First-principles data

DFT-PBE gives the (1 0 0) facet of NaFeAs (sodium iron arsenide) (P4/nmm) (3.9 Å thin film) (remark: doubtful) an E_surf of 0.67 J m-2.
SevenNet-0 (machine-learned potential) predicts that a Cl substitutional on O (ClO) (site 5 of 6) in Cd1 Mg1 O3 Zn1 (P3m1) (1/18 substitution) has a substitution energy of 1.53 eV.
DFT-PBE gives a neutral Sr monovacancy (VSr) in rock-salt strontium telluride (Fm3̄m) (32-site supercell) (remark: doubtful) a net spin magnetization integrated over the cell of 0.241 μ_B and a maximum spin magnetic moment on a single atom of 0.017 μ_B.
r2SCAN+SOC predicts that Ga1 Pt1 Sr1 Zn1(112̄0) (R3m) (4.4 Å thin film) has a workfunction of 2.88 eV.
HSE06@PBE gives Ge1 S1 Sn1 Te1(0 1 0) (Cm) (6.3 Å thin film) an ionisation energy of 4.89 eV.
DFT-PBEsol predicts that Rh1 Ru2(0 0 1) (C2/c) (4.2 Å thin film) has a DOS near EF (about ±0.2 eV) of 1.365 states/eV per atom.
DFT-PBE gives TiRuGe (P4/nmm) (remark: doubtful: it includes the strain energy of another functional's geometry) a formation enthalpy of -0.51 eV per atom.
PET-MAD-S 1.6 (machine-learned potential) predicts that a neutral Ta-on-Ti antisite in TiTaNbO6 (C2/m) (36-atom cell, from the pure elements) has a ΔEf of 1.13 eV.
DFT-PBEsol predicts that a (0001) thin film of Ce₂O₃ (cerium(III) oxide) (t ≈ 12 Å, outermost O atoms replaced with Se) has a mean nearest-neighbor separation of 2.505 Å, a thickness between the outermost atoms of 12.11 Å and a distance from a substituted site to the nearest host atom in the film of 2.780 Å.
DFT-r2SCAN predicts that an ultrathin sheet of Al2 S1 Se1 (P3̄m1) (thickness 1 layer) has an electron affinity (EA) of 3.90 eV.
DFT-r2SCAN gives Al1 Ga1 N4 Sc2 (Cm) a formation enthalpy of -1.41 eV per atom.
DFT (LDA) gives a neutral Si vacancy (site 2 of 2) in HfZrSi2O8 (I-4m2) (36-atom cell) a net spin magnetization integrated over the cell of 4 μ_B and a maximum spin magnetic moment on a single atom of 0.500 μ_B.
DFT-PBE predicts that TiGeSi2N4O2 (P1) has an atomic volume of 13.6 Å³/atom.
GLLB-SC gives the (1 1 0) facet of orthorhombic tridymite (silica) (C222₁) (4.4 Å thin film) a calculated minimum direct band gap of 9.726 eV. Measurements on bulk SiO2 (P42/mnm) find an optical gap of 8.75 eV (single crystal, 290 K, optical absorption threshold).
PBE+D3(BJ) gives S substituting for Se (site 3 of 3) in In3GaTeSe3 (P3m1) (1 in 12) a substitution energy of -0.21 eV.
HSE06@PBE predicts that the (1 1 0) facet of In₂Si₂O₇ (indium disilicate) (C2/m) (15.7 Å thin film) has an electron affinity (EA) of 4.68 eV.
DFT-PBEsol gives a Zn substitutional on Ga (ZnGa) in KGaF₄ (potassium tetrafluorogallate) (I4̄m2) (1/5 substitution) a net spin magnetization integrated over the cell of 1 μ_B and a maximum spin magnetic moment on a single atom of 0.245 μ_B.
DFT (LDA) gives an Au substitutional on Co (AuCo) in Co4 Nb1 Ti1 (F4̄3m) (1/16 substitution) a substitution energy of 1.06 eV.
revPBE+D3(BJ) gives an ultrathin sheet of Cd2 Cl6 Mg1 (P3̄1m) (2-layer-thick film) a calculated minimum direct band gap of 4.238 eV.
PBE+D3 predicts that NaBi (P4/mmm) has an atomic volume of 27.8 Å³/atom.
PBEsol+D3 gives the (112̄0) facet of Ca₂NH (calcium nitride hydride) (P3̄m1) (7.0 Å thin film) (remark: doubtful: it includes the strain energy of another functional's geometry) an E_surf of 1.14 J m-2.
DFT-PBEsol predicts that a neutral Cr monovacancy (VCr) in Cr1 Mo3 N4 (P6̄m2) (32-site supercell) has a mean radial displacement of the defect's first coordination shell (positive outward) of 0.049 Å and a maximum host-atom displacement of 0.182 Å.
DFT (LDA) gives D022 ZrAl3 (I4/mmm) a DOS near EF (about ±0.4 eV) of 0.358 states/eV per atom.
HSEsol predicts that rock-salt strontium sulfide (Fm3̄m) has a calculated minimum direct band gap of 3.745 eV. When SrS (Fm-3m) is measured, the smallest direct gap is 4.83 eV (NaCl type, single crystal, 2 K, direct gap at X point).
MACE-MPA-0+D3(BJ) (machine-learned potential) predicts that Ca2 Ge1 O6 Ti1 (P4/mmm) has an atomic volume of 11.1 Å³/atom.
PET-MAD-S 1.6 (machine-learned potential) gives C1 N2 Ta2 W1(0 1 0) (Amm2) (7.3 Å thin film) an E_surf of 3.45 J m-2.
DFT (LDA) gives an ultrathin sheet of S1 Sb2 Te2 (R3m) (thickness 1 layer) (remark: doubtful) an ionisation energy of 5.97 eV.
DFT-PBEsol predicts that Fe1 H6 Sr2(1 1 1) (Fm3̄m) (12.9 Å thin film) (remark: doubtful) has an ionisation energy of 2.39 eV.
vdW-DF2 predicts that an ultrathin sheet of BAs (boron arsenide) (P6̄m2) (4-layer-thick film) (remark: doubtful) has an electron affinity (EA) of 4.48 eV.
DFT (LDA) predicts that Cd1 Hg1 Se1 Te1(112̄0) (P3m1) (6.6 Å thin film) has an electron affinity (EA) of 4.42 eV.
DFT-r2SCAN gives the (0 0 1) facet of CsI₃ (cesium triiodide) (Pnma) (5.0 Å thin film) an ionisation energy of 6.30 eV.
DFT-PBEsol predicts that As2 In5 P3(112̄0) (R3m) (8.4 Å thin film) has an electron affinity (EA) of 4.01 eV.